| formula | symmetry | system | measured | method | remark | result |
|---|---|---|---|---|---|---|
| C4H20B4F2N2O6 | P-1 | at 3 GPa | - | rVV10 | - | bulk modulus 34 GPa |
| Fe2PtAl3 | P4/mmm | - | - | PET-OMat-S (machine-learned potential) | - | bulk modulus 175 GPa |
| AsTlF6 | R-3 | - | - | RPA@r²SCAN | doubtful: it includes the strain energy of another functional's geometry | energy of formation -1.84 eV per atom |
| Zn3CdO4 | P-4m2 | - | - | GGA-PBEsol | - | density 6.072 g/cm³; mean distance to the nearest neighbour 2.000 Å; lattice constant a 3.284 Å; lattice constant c 9.447 Å; mean distance from the O site to its 4 nearest neighbours 2.026 Å |
| NiVCl4I2 | C2/m | - | - | LDA | - | density of states within about 0.2 eV of the Fermi level 1.440 states/eV per atom; largest spin moment on one atom 0.000 μB |
| Fe2Ca3O5Br2 | I4/mmm | - | - | r²SCAN+D3(BJ) | - | computed band gap 0.00 eV |
| CrRbS2O8 | P-3 | - | - | HSE | - | energy of formation -1.88 eV per atom |
| Ir5Ta4P5 | I-4 | at 4 GPa | - | HSE | - | lattice constant a 9.109 Å; lattice constant c 5.843 Å; density 12.60 g/cm³; mean distance to the nearest neighbour 2.471 Å; shortest distance from P to its first shell of neighbours 2.455 Å; longest distance from P to its first shell of neighbours 2.973 Å |
| Ba3Ga2Ge2 | Immm | -1.2% biaxial strain in the (001) plane | - | MACE-MPA-0 (machine-learned potential) | - | volume 30.9 Å³ per atom |
| LaCdSrBaTe4 | Imma | Imma-type order, 100% pairs of dissimilar atoms | - | r²SCAN | - | volume 36.0 Å³ per atom |
| SnAs2O7 | P63/m | - | - | HSE | - | volume 15.7 Å³ per atom |
| LuSr2SbO6 | C2/m | - | - | mBJ | doubtful | hole mass (harmonic mean over directions) 1.676 m_e |
| In2O2Te | I4/mmm | - | - | r²SCAN | doubtful: the cell is unstable against strain in DFT | elastic constant C11 147.0 GPa; elastic constant C12 104.2 GPa; elastic constant C13 38.96 GPa; elastic constant C33 108.6 GPa; elastic constant C44 -33.47 GPa |
| Na2ScPSe2S2 | P2/m | - | - | optPBE-vdW | - | hole mass (harmonic mean over directions) 0.383 m_e |
| Ga2Hf | Cmcm | - | - | RPA@r²SCAN | - | energy of formation -0.38 eV per atom |
| C10H10O2S2 | C2/c | -0.75% biaxial strain in the (010) plane | - | r²SCAN+D3(BJ) | doubtful | hole mass (harmonic mean over directions) 3.587 m_e |
| RuCoFeGe | P3m1 | P3m1-type order, 33% pairs of dissimilar atoms | - | GGA-PBEsol | - | computed band gap 0.00 eV |
| ReV | Imma | - | - | HSE03 | - | computed band gap 0.00 eV |
| HgSr2PAs | Cmc21 | - | - | mBEEF | - | mean electron mass 0.15 electron masses |
| WC-type molybdenum monocarbide | - | - | - | LDA | - | density of states within about 0.2 eV of the Fermi level 0.209 states/eV per atom; mean Fermi velocity 5.801 10⁵ m/s |
| CdPb2Br6 | P-31m | - | - | r²SCAN+rVV10 | - | mean electron mass 0.50 electron masses |
| C22H12Se4 | P-1 | - | - | PBEsol+D3(BJ) | - | hole mass (harmonic mean over directions) 2.301 m_e |
| lithium thioantimonite | R-3 | (0001) plane strained biaxially by +1% | - | WC | - | computed band gap 2.00 eV |
| thallium arsenic selenide | R3m | uniaxial strain ε = +1.5% along [1-100] | - | TPSS | - | energy relative to the unstrained cell 0.155 meV/atom; uniaxial stress, positive in tension 0.155 GPa |
| ZnMg2BN3 | P63/mmc | (0001) in-plane biaxial strain of -2.25%, no out-of-plane cell relaxation | - | DD-PBE0 | - | computed smallest direct gap 2.557 eV |
| Bi2OS2 | P4/nmm | -2.25% biaxial strain in the (001) plane, other dimensions held | Bi2OS2 (P4/nmm): optical gap = 0.99 eV (from a Tauc plot that assumes a direct transition, at an unstated temperature, by diffuse reflectance, on a powder) | DD-PBE0 | - | computed smallest direct gap 1.170 eV |
| SnBa6O8 | Fm-3m | (001) plane strained biaxially by +3% | - | optB86b-vdW | - | computed smallest direct gap 1.243 eV |
| FeCu7 | Fm-3m | on the lattice of FeIr7 | - | GGA-PBEsol | - | mean distance to the nearest neighbour 2.691 Å; mean distance from the Cu site to its 12 nearest neighbours 2.691 Å |
| ZrSrTeO6 | P312 | at 9 GPa | - | HSE | - | computed band gap 4.82 eV |
| wolframite-type MgWO4 | P2/c | -1.5% uniaxial strain along [010] | - | GGA-PBEsol | doubtful | hole mass (harmonic mean over directions) 3.052 m_e |
| Sn2Ge5Te7 | R-3m | uniaxial strain ε = -1% along [0001] | - | r²SCAN | - | mean transverse strain 0.345 % |
| carbon disulfide | P42/mnm | at 0.5 GPa | CS2 (Cmce) at ambient pressure: highest zone-centre phonon = 1530 cm⁻¹ (ATR infrared) | rVV10 | without LO-TO splitting | top optical phonon 1477 cm⁻¹ |